## YIr2In (space group P6_3/mmc), ε = +4.5% along [1-100], all other strain components zero
MS-B86bl results
theoretical band gap: 0.00 eV

## Ni2Te (space group Cmcm)
HSE06 results
theoretical band gap: 0.00 eV

## SnSi7C3Ge5 (space group R3m), shear strain of +1.5% between the [1-100] and [11-20] directions
PBEsol results
theoretical band gap: 0.00 eV

## Mg2MnWO6 (space group P2_1/c), ferromagnetic (001) planes stacked antiferromagnetically
HSE06 results
theoretical band gap: 2.15 eV

## c-boron nitride
PBEsol results
theoretical band gap: 4.35 eV
experimental value: band gap = 6.4 eV (zincblende, 300 K)

## Mn3FeSn2F12 (space group C2)
r2SCAN+rVV10 results
theoretical band gap: 1.18 eV

## ScAg5 (space group C2/m), ε_biax = +2% in the (010) plane
HSE06 results
theoretical band gap: 0.00 eV

## high-pressure clinoenstatite (MgSiO3) (space group C2/c), +3.6% shear strain between [001] and [010]
TASK results
theoretical band gap: 7.28 eV
experimental value: unstrained MgSiO3 (enstatite, Pbca): band gap = 8.8 eV (300 K, normal-incidence specular reflectance)

## C14H30Cl2N4O8 (space group P1)
HSE06+D3(BJ) results
theoretical band gap: 6.09 eV

## AgCNS (space group C2/c)
HSE06 results
theoretical band gap: 3.53 eV
experimental value: AgCNS (C2/c): band gap = 3.4 eV (powder, nanostructure, diffuse reflectance)

## NaBi2TaO6 (space group R3), ordered R3 structure with 50% unlike-atom pairs
PBEsol results
theoretical band gap: 2.64 eV

## Sc2HfO (space group P63/mmc)
WC results
theoretical band gap: 0.00 eV